Be₂Pb₂As₃P [No. 160] by DFT-PBEsol -> atomic volume 22.5 Å³/atom
WSe3 [P4/nmm] by PET-MAD-S 1.6 (machine-learned potential) -> Voigt–Reuss–Hill shear modulus 14.02 GPa, Hill-averaged Young's modulus 36.32 GPa, elastic tensor component C11 95.38 GPa, elastic tensor component C12 71.34 GPa, elastic tensor component C13 19.01 GPa, elastic tensor component C33 12.78 GPa
PbSi₅Ge₄C₂ [No. 8], +1% biaxial strain parallel to (001) by DFT-r2SCAN -> DOS near EF (about ±0.4 eV) 0.089 states/eV per atom, elastic strain energy 2.343 meV/atom, mean in-plane stress (negative in compression) 2.047 GPa
HFeO₂ [No. 2], at 4 GPa by DFT-PBEsol -> atomic volume 8.4 Å³/atom; vs measured: HFeO2 (Cmc21) at ambient pressure: volume 9.31 Å³/atom (diffraction)
SnPtS₄ [No. 12], +1% biaxial strain parallel to (100) by PBE0@PBE -> theoretical smallest valence-to-conduction band gap at the same k-point 2.546 eV
CaPd₂Cd [No. 225] by DFT-PBEsol -> lattice parameter along the a axis 6.647 Å, density ρ 8.261 g/cm3, avg. NN distance rNN 2.878 Å
AuInO3 [C2/c], -3% biaxial strain in the (010) plane, other dimensions held by DFT-PBE (remark: doubtful) -> theoretical electronic band gap 1.08 eV
HfTiS4 [P2/m] by PBE+D3(BJ) -> atomic volume 19.8 Å³/atom
Ga₈SeS₇ [No. 156] by RPBE+D3 (remark: doubtful: it includes the strain energy of another functional's geometry) -> E_f -0.71 eV atom⁻¹
SnSiGe₂ [No. 156], +2% biaxial strain parallel to (0001) by PET-OMAD-S (machine-learned potential) -> lowest ω_opt(Γ) (< 0 if imaginary) 53.36 1/cm
InGa₃Al₂N₆ [No. 8] by DFT-PBEsol -> directional harmonic mean hole mass ⟨1/mh*⟩⁻¹ 0.604 m₀
Zr₂Br₅Cl₃ [No. 1] by PBE0@PBE -> theoretical smallest valence-to-conduction band gap at the same k-point 5.002 eV
Sc₄In₃N₇ [No. 160] by PET-OMAD-S (machine-learned potential) -> Voigt–Reuss–Hill shear modulus 115.3 GPa, Hill-averaged Young's modulus 287.3 GPa, elastic tensor component C11 370.0 GPa, elastic tensor component C12 111.0 GPa, elastic tensor component C13 96.11 GPa, elastic tensor component C33 350.9 GPa
La₂ScAlO₆ [No. 123] by SCAN -> theoretical smallest valence-to-conduction band gap at the same k-point 3.382 eV
MnAl₃ [No. 221] by DFT-PBEsol -> Debye temperature ΘD from the average sound velocity 581.5 K
wurtzite CdTe [No. 186], wurtzite starting geometry by PBEsol+D3(BJ) -> bulk modulus B 46 GPa; vs measured: CdTe (4-coordinated): bulk modulus 42 GPa